compound & space group & case & method & remark & result & lab value \\
\hline
CuInSb & P4/nmm & on the lattice of AuInSb & PBEsol & doubtful & Drude plasma energy (in the basal plane) 7.338 eV; Drude plasma energy (along c) 6.396 eV & - \\
tetragonal zirconium oxysulfide & - & - & PBEsol & - & volume 13.4 Å³ per atom & ZrOS (P213): volume = 15.40 Å³/atom (diffraction) \\
Ba2CdSe2F2 & P-4m2 & - & PBEsol & - & bulk modulus 50 GPa & - \\
mercury indium selenide (HgIn2Se4) & P-42m & - & HSE06 & - & theoretical band gap 1.47 eV & HgIn2Se4 (I-4): band gap = 1.58 eV (experimental column of Table 2) \\
LiTiRhPb & F-43m & at 2.5 GPa & r²SCAN & - & lowest optical phonon at the zone centre (negative if imaginary) 167.6 cm⁻¹; mean electronic relative permittivity 20.84; long-wavelength refractive index (mean over directions) 4.565; birefringence (extraordinary less ordinary index) 0.000 & - \\
ordered Mg0.2Zn0.8S0.2Te0.8 & I-4 & - & HSE06 & - & volume 27.8 Å³ per atom & - \\
GeZr3C3Sn & Pmm2 & - & SCAN & doubtful: it includes the strain energy of another functional's geometry & formation energy -0.09 eV per atom & - \\
Gd2S3-type scandium oxide & Pnma & - & vdW-DF2 & - & volume 11.1 Å³ per atom & Sc2O3 (Ia-3): volume = 11.80 Å³/atom (diffraction) \\
MgWPd6 & P4/mmm & - & PBEsol & - & bulk modulus 191 GPa & - \\
BaNi3 & R-3m & - & SevenNet-0 (machine-learned potential) & - & volume 19.9 Å³ per atom & - \\
AlPt3 & Pm-3m & - & PBEsol & - & lowest optical phonon at the zone centre (negative if imaginary) 103.5 cm⁻¹ & - \\
CsKCaH4 & I4mm & - & PBEsol & - & static dielectric constant 14.4 & - \\
FeCo2NiN & P4/mmm & - & HSE06 & - & lowest optical phonon at the zone centre (negative if imaginary) 117.5 cm⁻¹ & - \\
Cs2P2SO5 & Imm2 & +1% biaxial strain in the (001) plane & PBEsol & - & volume 23.7 Å³ per atom & - \\
CsCl-type NiMn & - & +4.5% uniaxial strain along [111] & r²SCAN & without LO-TO splitting & highest zone-center phonon 264 cm⁻¹ & - \\
ScZn2SbS6 & R3 & - & PBEsol & - & hole mass (harmonic mean over directions) 0.792 m_e; shear modulus (Hill average) 25.79 GPa; Young's modulus (Hill average) 70.10 GPa; elastic constant C11 123.5 GPa; elastic constant C12 70.92 GPa; elastic constant C13 59.92 GPa & - \\
B2 CoFe & Pm-3m & - & r²SCAN & without LO-TO splitting & highest zone-center phonon 278 cm⁻¹ & - \\
ordered Zr0.5Ti0.5S2Br2 & C2 & - & HSE06+D3(BJ) & - & theoretical band gap 2.04 eV & - \\
TlInZnSiTe4 & I222 & +1.5% uniaxial strain along [100] & BEEF-vdW & without LO-TO splitting & highest zone-center phonon 329 cm⁻¹ & - \\
Ca2AuZn3 & Cm & - & r²SCAN & - & volume 20.9 Å³ per atom & - \\
W4CuAgAl6 & C2/m & - & MACE-MPA-0 (machine-learned potential) & without LO-TO splitting & highest zone-center phonon 321 cm⁻¹ & - \\
NaPN2 & Fd-3m & - & RPA@r²SCAN & doubtful: it includes the strain energy of another functional's geometry & formation energy -0.36 eV per atom & - \\
TiVNi2Si4 & P4/mmm & - & PBEsol+DMFT & - & largest lasting moment of a d shell in the paramagnet 0.577 μB; largest instantaneous moment of a d shell 1.894 μB; mass enhancement of the quasiparticles 1.477 & - \\
NbS & Cm & - & HSE12s & - & volume 16.2 Å³ per atom & NbS (P-6m2): volume = 15.55 Å³/atom (diffraction) \\
cesium nitrite (CsNO2) & Cm & - & WC & - & theoretical smallest direct gap 2.670 eV & - \\
RbKMgH4 & I4mm & - & PBEsol+D4 & - & lowest optical phonon at the zone centre (negative if imaginary) 96.69 cm⁻¹; mean electronic relative permittivity 3.381; long-wavelength refractive index (mean over directions) 1.839; birefringence (extraordinary less ordinary index) -0.038 & - \\
SnPb2SiO8 & C2/m & - & r²SCAN & - & density 8.047 g/cm³; mean distance to the nearest neighbour 1.918 Å; lattice constant a 9.345 Å; lattice constant b 6.319 Å; lattice constant c 4.817 Å; β of the conventional cell 90.44 ° & - \\
SrPH & R3m & - & PBEsol & - & formation energy -0.79 eV per atom & - \\
ZrPtS2Se2 & C2/m & - & rVV10 & - & bulk modulus 35 GPa & - \\
AuSiP2 & P-4m2 & - & RPA@r²SCAN & - & formation energy -0.02 eV per atom & - \\
CaScCu2Si2 & P-3m1 & on the lattice of CaScCu2Ga2 & vdW-DF3-opt2 & - & density of states within about 0.2 eV of the Fermi level 0.352 states/eV per atom & - \\
YAgSSe & Cmm2 & +2.25% uniaxial strain along [010], other dimensions held & PBEsol & without LO-TO splitting & highest zone-center phonon 299 cm⁻¹ & - \\